## D03 Fe₃Si
r²SCAN+SOC results
net magnetic moment μ: 1.66 μ_B/atom
experimental value: net moment = 1.2 μB/atom (roughly)

## LaGd₂Pb₉ (P3̄m1)
HISS results
net magnetic moment μ: 1.21 μ_B/atom